Calculated properties

formula; symmetry; case; functional; remark; result; experiment
Co2Ni2CuRu2; Pm; -; SevenNet-0 (machine-learned potential); -; "shear modulus (VRH average) 49.72 GPa; aggregate Young's modulus Y (VRH) 138.9 GPa; maximum phonon frequency at Γ (simulation cell) 297.4 cm⁻¹; Co2Ni2Cu3–Co2Ni2Ru3 mixing energy (R3m endmembers as reference) 37.83 meV/atom; Poisson's ratio (Voigt–Reuss–Hill average) 0.397; longitudinal sound velocity v_l (polycrystalline) 5.393 km s⁻¹"; -
FeSn; Cmmm; -; HSE; -; "density of electronic states g(E) within roughly 0.4 eV on either side of the Fermi level 0.314 states/eV per atom; electron spin polarization in an energy window around E_F -6.15 %; highest spin magnetic moment among all atomic sites 2.795 Bohr magnetons"; FeSn (hexagonal kagome (CoSn type), P6/mmm): ordered moment = 1.85 μB (for Fe, 100 K)
AgF; P63/mmc; (10-10) surface plane, 5.3 Å film; DFT-LDA; doubtful: it includes the strain energy of another functional's geometry; γ_surf 0.41 J/m2; -
TaW3N4; Pmm2; neutral Ta vacancy, 32-atom cell; GGA-PBEsol; -; density of electronic states g(E) within roughly 0.4 eV on either side of the Fermi level 0.392 states/eV per atom; -
ScZr4In; Cmmm; (010) surface plane, 7.1 Å film; r²SCAN+SOC; doubtful: it includes the strain energy of another functional's geometry; γ_surf 2.00 J/m2; -
HfRh2Al5; I4/mmm; (100) surface plane, 4.1 Å film; r²SCAN; -; "mean nearest-neighbour distance 2.511 Å; film thickness (nucleus to nucleus) 2.083 Å; shortest nearest-neighbor distance 2.442 Å"; -
ZnAlPS; R3m; -; GGA-PBEsol; -; elastic Debye temperature θ_D 433.2 K; -
Na2Fe2OSe2; I4/mmm; (100) surface plane, 4.0 Å film; HSE12s; doubtful; E_vac − E_CBM 2.46 eV; -